{"compound": "A15 Cr₃Ir", "system": "at 15 GPa", "method": "rMS-RPBEl", "volume [Å³/atom]": 12, "measured": "Cr3Ir (Pm-3n) at ambient pressure: volume = 12.85 Å³/atom (diffraction)"}
{"compound": "Mg₄IrPtAl₂", "space_group": "P6̄m2, No. 187", "system": "-1% biaxial strain in the (0001) plane", "method": "SCAN+rVV10", "volume [Å³/atom]": 17}